Simulation summary

HSE06 hybrid DFT run on Hf2ScRu4In (space group P2/m, No. 10) finished: volume = 16.5 Å³ per atom
PET-OMAD-S (machine-learned potential) run on TiNbAl3Pt3 (space group Pmm2, No. 25) finished: transverse speed of sound in a polycrystal = 2.626 km/s, elastic Debye temperature = 351.9 K
r2SCAN meta-GGA run on Ba3Mn2WO9 (space group P-3m1) finished: lattice constant a = 5.688 Å, lattice constant c = 7.000 Å
HSE06 hybrid DFT run on Y4AuAsSe2 (space group P2/m, No. 10), neutral missing yttrium atom (next to 2 As, 1 Au and 3 Se), 32-atom host supercell, chemical potentials taken from the elemental phases (remark: doubtful: it includes the strain energy of another functional's geometry) finished: formation energy = 2.83 eV
HSE06 hybrid DFT run on Hf3Ti3Si4 (space group Amm2, No. 38) (remark: doubtful: it includes the strain energy of another functional's geometry) finished: formation energy = -0.80 eV per atom
GGA-PBEsol run on (0001)-oriented La2O3 surface (space group R-3c, No. 167), 7.7 Å thin film finished: electron affinity = 0.95 eV; vs measured: La2O3 (P-3m1): electron affinity = 1.9 eV
HISS run on (100)-oriented SrAu2SiSe4 surface (space group I222, No. 23), 9.8 Å thin film finished: calculated smallest direct gap = 2.773 eV
GGA-PBEsol run on Ag3PS4 (space group Pmn2_1, No. 31), bismuth substituting for sulfur (site 2 of 3), 1-in-16 replacement finished: calculated gap between filled and empty levels = 0.000 eV, calculated widest gap near the Fermi level = 0.333 eV; vs measured: undoped Ag3PS4 (Pmn21): band gap = 2.43 eV (powder, diffuse reflectance)
r2SCAN meta-GGA run on Ge7C (space group P-43m, No. 215), neutral missing carbon atom, 32-atom simulation cell finished: density of states within about 0.4 eV of the Fermi level = 0.299 states/eV per atom
GGA-PBEsol run on SrZnO2 (space group P3_121, No. 152) finished: elastic constant C13 = 73.88 GPa, elastic constant C33 = 131.9 GPa, elastic constant C44 = 32.52 GPa, Poisson's ratio (Hill average) = 0.362, longitudinal speed of sound in a polycrystal = 5.251 km/s, transverse speed of sound in a polycrystal = 2.439 km/s
HSE06 hybrid DFT run on (110)-oriented Y3Ru2Zn surface (space group P4/mmm, No. 123), 4.8 Å thin film (remark: doubtful: it includes the strain energy of another functional's geometry) finished: surface energy = 1.37 J/m²
GGA-PBEsol run on (010)-oriented In3BAs2Sb2 surface (space group Cm, No. 8), 8.4 Å thin film finished: surface energy = 0.44 J/m²
r2SCAN meta-GGA run on (100)-oriented IrPd2Zn5 surface (space group I4/mmm, No. 139), 9.7 Å thin film (remark: doubtful) finished: density of states within about 0.2 eV of the Fermi level = 0.367 states/eV per atom
r2SCAN meta-GGA run on SnSi9 (space group I-4, No. 82), neutral missing silicon atom (site 2 of 3), 30-atom simulation cell, Sn-rich chemical potentials finished: formation energy = 3.30 eV
r2SCAN meta-GGA run on Sc2S2Se (space group Immm), P substituting for Se, 1 in 7 finished: net spin moment of the cell = 1 μB
GGA-PBEsol run on (010)-oriented TiWNi2Si2 surface (space group P2_1/m, No. 11), 9.0 Å thin film finished: work function = 4.72 eV
HISS run on (110)-oriented Sc2IrPt surface (space group P4/mmm, No. 123), 6.8 Å thin film (remark: doubtful: it includes the strain energy of another functional's geometry) finished: surface energy = 1.72 J/m²
GGA-PBEsol run on Sc2Rh5ZnB2 (space group P4/mbm, No. 127), nitrogen substituting for boron, 1-in-8 replacement finished: density of states within about 0.4 eV of the Fermi level = 0.357 states/eV per atom
MACE-MPA-0 (machine-learned potential) run on CoAu3Al6 (space group P3m1, No. 156) finished: elastic constant C44 = 47.24 GPa, Poisson's ratio (Hill average) = 0.341, longitudinal speed of sound in a polycrystal = 4.676 km/s, transverse speed of sound in a polycrystal = 2.298 km/s, elastic Debye temperature = 301.7 K
HSE06 hybrid DFT run on Au2Cu3InSn6 (space group R-3, No. 148), neutral gold antisite on the copper site (next to 1 Au, 1 In and 6 Sn), 24-atom host supercell, chemical potentials taken from the elemental phases (remark: doubtful: it includes the strain energy of another functional's geometry) finished: formation energy = -0.15 eV
GGA-PBEsol run on (010)-oriented Hf3BSe3 surface (space group P2_1/m, No. 11), 7.1 Å thin film finished: calculated band gap = 0.00 eV
r2SCAN meta-GGA run on B1 InAs, sulfur substituting for arsenic, 1-in-16 replacement (remark: doubtful) finished: density of states within about 0.4 eV of the Fermi level = 0.482 states/eV per atom
HSE06 hybrid DFT run on CdHg3ZnSe5 (space group Imm2), (010) surface, 8.5 Å film finished: electron affinity = 4.34 eV
optPBE-vdW run on Hf3Ti2In, (010) film, about 13 Å thick ({110} on the underlying tetragonal axes) finished: work function = 4.23 eV